Computed values

crystal & space group & case & method & result & experiment \\
\hline
AcMgAgBiAs (01-13) surface & No. 156 & - & r²SCAN+rVV10 & γ_surf 0.76 J m-2 & - \\
L12 Fe3Al & Pm-3m & - & DFT (r2SCAN) & net magnetic moment μ 1.80 μB/atom & Fe3Al (Fm-3m): saturation moment per atom 1.3 μB \\
Y3NiBSe7 & No. 173 & - & DFT (r2SCAN) & modulus of rigidity (G) 33 GPa; Young's modulus (Y) 84 GPa & - \\
NbSe3 & P21/m & (20-1) surface & r²SCAN+rVV10 & γ_surf 0.30 J m-2 & - \\
GeSb2Se5 & No. 12 & - & r²SCAN+rVV10 & calculated density 5.21 g/cc; formation energy ΔE_cp relative to the most competing phases 13 meV per atom; cohesive energy of the solid 3.18 eV/atom & - \\
CaRuO5 & No. 2 & - & DFT (r2SCAN) & calculated density 3.73 g/cc; formation energy ΔE_cp relative to the most competing phases 25 meV per atom; cohesive energy of the solid 4.77 eV/atom & - \\
Ce2Fe3Ni & R-3m & - & r²SCAN+rVV10 & E_f -0.01 eV/atom & - \\
NiO & No. 194 & - & r²SCAN+rVV10 & modulus of rigidity (G) 90 GPa; Young's modulus (Y) 238 GPa & NiO (Fm-3m): shear modulus 90.8 GPa (at 298 K, from the elastic constants), Young's modulus 231.9 GPa (single crystal, 298 K) \\
V6Si2AsSe6 & No. 1 & - & DFT (r2SCAN) & max. atomic moment 1.49 μB; saturation magnetization 0.09 T; absolute value of the spin polarization at E_F 2 %; E(lowest non-FM order) − E(FM) -29 meV per magnetic atom & - \\
Ru2IrO5 & Pmn21 & - & DFT (r2SCAN) & formation energy ΔE_cp relative to the most competing phases 54 meV per atom; cohesive energy of the solid 5.26 eV/atom; total DOS at the Fermi energy 0.47 per eV per atom & - \\
MnFe3Al (011) surface & No. 14 & - & DFT (r2SCAN) & γ_surf 1.95 J m-2 & - \\
LaNi2NO5 & No. 2 & - & r²SCAN+U & calculated density 5.14 g/cc; formation energy ΔE_cp relative to the most competing phases 59 meV per atom & - \\